Simulation summary

Compound; Symmetry; System; measured; Method; Theoretical E_gap [eV]
LiFePO4; Pnma; -; -; rev-vdW-DF2; 0.39
Pb3BiP3O12; Cc, no. 9; on the r2SCAN structure; -; LC-ωPBE; 10.24
Zn3P2S8; P-4n2, no. 118; on the r2SCAN structure; band gap 3.12 eV (optical); HSE06; 3.47
tetragonal TlInTe2; I4/mcm; -; band gap 0.86 eV (indirect); r2SCANh; 1.36
cristobalite-type BPO4; I-4; on the r2SCAN structure; -; B3LYP; 9.78
Bi2Mg2Ca; P-3m1, no. 164; -; -; r2SCAN0; 2.05
Ba3Gd2P4S16; Pbcn; -; -; vdW-DF-cx; 1.50
Si; -; on the r2SCAN structure; band gap 1.12 eV (adamantine, 300 K); r2SCANh; 1.20
antifluorite Mg2Si; -; on the r2SCAN structure; band gap 0.78 eV (optical indirect gap); G0W0@PBE; 0.62
calomel (HgCl); -; on the r2SCAN+rVV10 structure; band gap 3.5 eV; DD-r2SCANH with spin-orbit coupling; 3.96
BaV2O8Se; Pnma, no. 62; on the r2SCAN structure; band gap 2.13 eV (powder, UV-vis diffuse reflectance); HSE06 with spin-orbit coupling; 3.25
V2Ni3O8; Cmce, no. 64; -; band gap 2.29 eV (Kagome staircase, single crystal, 300 K, optical absorption); MS2; 2.04
antimonselite (Sb2Se3); -; on the r2SCAN+rVV10 structure; band gap 1.2 eV (300 K); LC-ωPBE; 5.20
matlockite-type SrClF; P4/nmm, no. 129; -; -; r2SCAN+rVV10; 6.43
Bi2WO6; Pca21; on the r2SCAN structure; -; DD-RSH-CAM with spin-orbit coupling; 3.89
Mo2FeRbO8; P-3m1, no. 164; -; -; HSE06; 3.92